Compound, Space group, Case, Method, Remark, Result, experiment
SnSSe, #187, at the lattice parameters of WSSe, revPBE, -, theoretical electronic band gap 0.00 eV, "SnSSe (alloy, P-3m1): band gap 1.59 eV (nanostructure, diffuse reflectance)"
fluorite TiO2, Fm-3m, -, PBE, -, theoretical lowest direct band-gap energy E_dir 1.776 eV, "TiO2 (anatase, I41/amd): smallest direct gap 3.5 eV"
Cd4HgSe5, #44, -, PBEsol, -, cell volume per atom 28.3 Å³ per atom, -
ScZrGa2, #47, +2% (001) biaxial strain, PBEsol, -, cell volume per atom 18.4 Å³ per atom, -
CaHgF3, #161, -, r2SCAN, -, DOS near E_F (about ±0.2 eV) 0.453 states/eV per atom, -
m-HfO2, -, +2.4% (001) biaxial strain, r2SCAN, -, half-trace of the in-plane stress tensor (compression negative) 10.17 GPa, -
Cu6SnGa, #25, -, r2SCAN, doubtful: it includes the strain energy of another functional's geometry, ΔE_f -0.03 eV atom⁻¹, -
RbAgCl2, #164, -, SevenNet-l3i5 (machine-learned potential), without LO-TO splitting, highest Γ-point phonon frequency 172 cm^-1, -
HfMoZrWO8, #3, -, LDA, -, DOS near E_F (about ±0.4 eV) 0.448 states/eV per atom; spin polarization near the Fermi level 7.64 %; maximum spin magnetic moment on a single atom 1.874 Bohr magnetons, -
ReMo3S8, P-6m2, -, GFN1-xTB (tight binding), doubtful: it relaxed to a cell whose proportions differ from the given one's by over 8%; without LO-TO splitting, highest Γ-point phonon frequency 403 cm^-1, -
WAsBr, #187, -, MACE-MPA-0 (machine-learned potential), doubtful: it includes the strain energy of another functional's geometry, ΔE_f 0.16 eV atom⁻¹, -
GeTiO3, #221, -, PBEsol, -, bulk modulus K 197 GPa, -
MgZnSc4O8, #216, -, PBE, -, cell volume per atom 12.2 Å³ per atom, -
PbTiO2Te, #107, pressurized to 10 GPa, PBE+SOC, -, DOS near E_F (about ±0.2 eV) 0.298 states/eV per atom, -
LaPbAlZrO6, #216, at the lattice parameters of LaPbAlTiO6, LDA, -, theoretical lowest direct band-gap energy E_dir 3.103 eV, -
TaNb2P3, #38, -, PBEsol, doubtful: it includes the strain energy of another functional's geometry, ΔE_f -1.06 eV atom⁻¹, -